| formula | symmetry | system | theory | result | expt. |
|---|---|---|---|---|---|
| Rb2Cu3S4 | Fmmm | - | SevenNet-0 (machine-learned potential) | energy of formation -0.5 eV/atom | - |
| tetragonal ZnSnO2 | P4mm | - | rev-vdW-DF2 | density 5.195 g/cm³; mean distance to the nearest neighbour 2.072 Å; lattice constant a 3.882 Å; lattice constant c 4.583 Å; mean distance from the Zn site to its 4 nearest neighbours 2.017 Å | - |
| cubic KLaZr2O6 | Fm-3m | - | MACE-MPA-0 (machine-learned potential) | bulk modulus 164 GPa | - |
| RbMg2AsSe | I-4m2 | - | r2SCAN meta-GGA | lowest optical phonon at the zone centre (negative if imaginary) 35.41 cm⁻¹ | - |
| tetragonal LiMg6GaO8 | P4/mmm | +2% uniaxial strain along [110], other dimensions held | GGA-PBE | static permittivity 20 | - |
| orthorhombic TiVCo2Si2 | Pmn2_1 | - | r2SCAN meta-GGA | density of states within about 0.4 eV of the Fermi level 0.701 states/eV per atom | - |
| tetragonal CaZn2Sb2 | I4/mmm | at 4 GPa | GGA-PBEsol | volume 22 Å³/atom | CaZn2Sb2 (P-3m1) at ambient pressure: volume = 25.50 Å³/atom (diffraction) |
| tetragonal SiO2 | I4_1/amd | - | MACE-MPA-0+D3(BJ) (machine-learned potential) | energy relative to the C2/c structure 175.2 meV/atom | - |
| cubic CoNi3W8 | Pm-3m | - | r2SCAN meta-GGA | density of states within about 0.4 eV of the Fermi level 0.985 states/eV per atom; spin polarisation near the Fermi level -10.32 %; largest spin moment on one atom 1.446 μB | - |
| monoclinic Li2CO3 | C2/m | - | r2SCAN meta-GGA | mean electron mass 2.06 m_e | - |
| orthorhombic ordered Ta0.5Nb0.5N | Imm2 | - | GGA-PBEsol | calculated band gap 0.4 eV | - |
| tetragonal NiPd2Zn | P4/mmm | - | revPBE | density of states within about 0.2 eV of the Fermi level 0.830 states/eV per atom; mean Fermi velocity 2.652 10⁵ m/s; spin polarisation near the Fermi level -60.82 % | - |
| monoclinic Pd3Ni5 | P2/m | - | MACE-MPA-0 (machine-learned potential) | bulk modulus 184 GPa | - |
| monoclinic Al3B5Sb8 | Pm | - | PBE+D3(BJ) | density 5.525 g/cm³; mean distance to the nearest neighbour 2.324 Å; lattice constant a 6.579 Å; lattice constant b 3.631 Å; lattice constant c 14.21 Å; β of the conventional cell 100.9 ° | - |
| C14 Laves phase CaLi2 | P63/mmc | - | r2SCAN meta-GGA | volume 28 Å³/atom | volume = 28.97 Å³/atom (diffraction) |
| Ga4As3P | P-43m | - | HSE06 hybrid DFT | calculated band gap 1.4 eV | Ga4As3P (alloy, F-43m): band gap = 1.72 eV (film, photoluminescence) |